First-principles data

PdPtSe<sub>4</sub> (P2<sub>1</sub>/c), biaxially strained by +2% in the (001) plane by rev-vdW-DF2 → mean in-plane stress (negative in compression) 1.498 GPa
Al<sub>2</sub>InN<sub>3</sub> (P6<sub>3</sub>mc) by DFT-PBEsol (remark: doubtful) → mean electronic dielectric constant ε<sub>∞</sub> 5.652, long-wavelength refractive index n<sub>∞</sub> averaged over polarisation directions 2.377
PdRuOs4 (Cmme) by MACE-MPA-0 (machine-learned potential) → E<sub>form</sub> 0.59 eV/atom
Th<sub>2</sub>Si (I4/mcm) by r2SCAN+SOC → E<sub>form</sub> -0.57 eV/atom
ZrSe<sub>3</sub>, 2D slab, biaxially strained in plane by +1.6% by optB86b-vdW → electron affinity (EA) 4.98 eV
trigonal Te by PET-MAD-S 1.6 (machine-learned potential) (remark: doubtful: it relaxed to a cell whose proportions differ from the given one's by over 8%) → elastic stiffness c44 22.63 GPa, ν (Hill average) 0.303, longitudinal wave speed c<sub>L</sub> in a polycrystal 2.214 km/s, transverse sound velocity v<sub>t</sub> of the polycrystalline aggregate 1.177 km/s, elastic Debye temperature θ<sub>D</sub> 118.0 K; vs measured: C44 31.4 GPa (trigonal, single crystal), Poisson's ratio 0.33 (hexagonal), longitudinal speed of sound 2610 m/s, or 2.61 km/s, transverse speed of sound 1.41 km/s (polycrystal, 98% dense, ultrasonic pulse-echo), Debye temperature 153 K (trigonal)
half-Heusler PtScSb by SevenNet-l3i5 (machine-learned potential) → longitudinal wave speed c<sub>L</sub> in a polycrystal 3.986 km/s, transverse sound velocity v<sub>t</sub> of the polycrystalline aggregate 1.968 km/s, elastic Debye temperature θ<sub>D</sub> 235.6 K
InScN<sub>2</sub> (R-3m) by DFT-PBEsol → calculated smallest direct gap 2.749 eV
Ti<sub>2</sub>ZrPb<sub>3</sub>O<sub>9</sub> (Pmm2) by DFT (LDA) (remark: doubtful) → harmonic average of the effective mass of holes over crystal directions 0.482 m_0
Zn4SSe3 (R3m) by PBE+U → atomic volume 22.3 Å³/atom
NbOCl<sub>3</sub> (P4<sub>2</sub>/mnm), biaxially strained by -3.6% in the (001) plane by r2SCAN+D3(BJ) → energy difference ΔE with respect to the unstrained lattice 8.457 meV per atom, mean in-plane stress (negative in compression) -1.647 GPa
wurtzite GaAs, +1.5% [0001] uniaxial strain by DFT-PBEsol → cell length a 4.000 angstrom, c lattice constant 6.706 angstrom, D<sub>calc</sub> 5.168 g/cc, mean nearest-neighbor separation 2.464 angstrom, minimum distance from As to its nearest neighbors 2.464 angstrom, longest As bond length in the first coordination shell 2.494 angstrom; vs measured: unstrained GaAs (P63mc): a = 3.989, c = 6.564 Å (powder); unstrained GaAs (phase not stated): density 5317 kg/m³ (4 K)
BiLiCs<sub>2</sub>Br<sub>6</sub> (P4/mmm) by DFT-PBEsol → conduction-band effective mass 0.17 m_0
TaTiCSi (R3m) by DFT (LDA) → calculated electronic band gap 0.00 eV
AlGa<sub>2</sub>YN<sub>4</sub> (Pm), under uniaxial strain of +1.6% in the [100] direction, other dimensions fixed by HSE06@PBE → calculated electronic band gap 2.54 eV
NbN (Fm-3m), external pressure of 7.5 GPa by DFT-r2SCAN (remark: doubtful) → mean density of states in a window of roughly ±0.2 eV centred on E<sub>F</sub> 0.443 states/eV per atom
MoW<sub>3</sub>S<sub>7</sub>Te, 2D slab, biaxially strained in plane by -2.4% by DFT-PBE → harmonic average of the effective mass of holes over crystal directions 5.530 m_0, energy difference ΔE with respect to the unstrained lattice 18.64 meV per atom, avg. in-plane σ<sub>2D</sub> (tension > 0) -4.239 N/m
MoTe<sub>2</sub>, 2D slab by DFT-PBE → electron affinity (EA) 3.54 eV
β′-ZnAg by DFT-r2SCAN → cell length a 3.142 angstrom, D<sub>calc</sub> 9.274 g/cc, mean nearest-neighbor separation 2.721 angstrom, minimum distance from Zn to its nearest neighbors 2.721 angstrom, longest Zn bond length in the first coordination shell 2.721 angstrom; vs measured: a = 3.162 Å (CsCl type (B2))
Pb<sub>3</sub>SnGe<sub>4</sub> (Pmm2) by MACE-MPA-0 (machine-learned potential) → bulk modulus K 33 GPa
TiSnSi<sub>2</sub>O<sub>8</sub> (Pmmm), lattice parameters set to SnGeSi<sub>2</sub>O<sub>8</sub> values by DFT-HSE06 → calculated smallest direct gap 3.116 eV
Bi3Se4Br (C2/m), -0.8% uniaxial strain along [010] by GFN1-xTB (tight binding) → energy difference ΔE with respect to the unstrained lattice 0.326 meV per atom, uniaxial stress (tension positive) -0.527 GPa
AlGa (R-3m) by PW91 → mean density of states in a window of roughly ±0.2 eV centred on E<sub>F</sub> 0.400 states/eV per atom, mean Fermi velocity ⟨v<sub>F</sub>⟩ 14.07 10⁵ m/s
LiPt4Au2Cd (Pmmm), +2.4% biaxial strain in the (001) plane by DFT-PBE → calculated electronic band gap 0.00 eV
AuGa2 (Fm-3m) by DFT-PBE → atomic volume 19.9 Å³/atom; vs measured: volume 18.57 Å³/atom (diffraction)
Cu (Fm-3m) by SevenNet-0 (machine-learned potential) → bulk modulus K 143 GPa; vs measured: bulk modulus 140 GPa (293 K, soft)
GeBi<sub>3</sub>InTe<sub>7</sub> (P3m1), external pressure of 1 GPa by rVV10 (remark: doubtful: the gap is so narrow that the bands may be crossed or inverted) → calculated smallest direct gap 0.495 eV
Ta<sub>2</sub>LiAgO<sub>6</sub> (Cmmm) by DFT-PBE → calculated smallest direct gap 1.650 eV
Ti<sub>2</sub>C (R-3m), biaxially strained by -1% in the (10-10) plane by DFT-PBE → mean density of states in a window of roughly ±0.2 eV centred on E<sub>F</sub> 0.597 states/eV per atom, mean Fermi velocity ⟨v<sub>F</sub>⟩ 2.994 10⁵ m/s, energy difference ΔE with respect to the unstrained lattice 2.258 meV per atom, mean in-plane stress (negative in compression) -2.985 GPa
InTiScC (P-6m2), [0001], [11-20] shear strain component = +1.8% by DFT-PBEsol → mean density of states in a window of roughly ±0.2 eV centred on E<sub>F</sub> 0.622 states/eV per atom, energy difference ΔE with respect to the unstrained lattice 0.978 meV per atom, τ<sub>shear</sub> 1.058 GPa
β-AlNi, external pressure of 2 GPa by DFT (LDA) → mean density of states in a window of roughly ±0.2 eV centred on E<sub>F</sub> 0.390 states/eV per atom, mean Fermi velocity ⟨v<sub>F</sub>⟩ 7.639 10⁵ m/s
Ga<sub>2</sub>In<sub>3</sub>P<sub>4</sub>As (Imm2) by DFT-PBEsol → conduction-band effective mass 0.05 m_0